Calculated properties

rhombohedral Rh₂MnCoO₆ in R3 / r2SCAN+U / B0 190 GPa
tetragonal Ni₄CuO₅ in I4/m / DFT (PBE) / density 6.70 g/cm³ / cohesive energy of the solid 4.34 eV per atom
tetragonal RhNi₂Ti in P4/mmm / r2SCAN meta-GGA / elastic shear modulus 114 GPa / Young's modulus E 292 GPa
ilmenite-type NiMnO3 in R-3 / r2SCAN meta-GGA / calculated minimum direct energy gap 1.77 eV; vs lab value: NiMnO3 (rhombohedral, R-3): band gap 2.2 eV (nanostructure, UV-visible absorption)